Computed values

We ran GGA-PBE on a (11$\bar{2}$0)-oriented surface of Ga$_{3}$SbAs$_{2}$ (P3m1) (4.2 Å thick) and found that its computed band-gap energy is 1.29 eV.
We ran PBE0@PBE on Lu2Si2O7 (C2/m) and found that its computed band-gap energy is 7.42 eV. When Lu2Si2O7 (C2/m) is measured, the optical gap is 7.15 eV (10 K, exciton peak in synchrotron VUV luminescence excitation).
When a (100)-oriented surface of CaNiZnP$_{2}$ (I$\bar{4}$m2) (3.9 Å thick) is calculated with GGA-PBEsol, the computed band-gap energy is 0.00 eV.
When the (0001) surface of Ag (R-3m) (14.2 Å film) is calculated with GGA-PBEsol, the computed band-gap energy is 0.00 eV. When bulk Ag (phase not stated) is measured, the band gap is 0 eV (a metal, no gap).
When an ultrathin sheet of Pt$_{3}$S$_{2}$Se$_{4}$ (C2/m) (2-layer-thick film) is calculated with LDA, the computed band-gap energy is 0.35 eV.
We ran HSE06@PBE on an ultrathin sheet of Hf$_{2}$SnS$_{6}$ (C2/m) (layer number N = 1) and found that its computed band-gap energy is 1.97 eV.
We ran HSE on ordered Mg$_{0.5}$Cd$_{0.5}$S (P3m1) and found that its computed band-gap energy is 2.96 eV.
We ran r2SCAN0+D4 on a (11$\bar{2}$0)-oriented surface of Li$_{2}$FCl (P3m1) (14.2 Å thick) and found that its computed band-gap energy is 7.92 eV.
When MgSc$_{3}$ (Imm2) is calculated with LDA, the computed band-gap energy is 0.00 eV.
When Sn$_{4}$S$_{6}$TeSe (Pm) is calculated with LDA, the computed band-gap energy is 0.00 eV.
We ran HSE06@PBE on a (110)-oriented surface of ordered Ge$_{0.5}$Si$_{0.5}$O$_{2}$ (C222$_{1}$) (15.0 Å thick) and found that its computed band-gap energy is 6.16 eV.
When Ca2SeTe (R3m) is calculated with rev-vdW-DF2, the computed band-gap energy is 2.47 eV.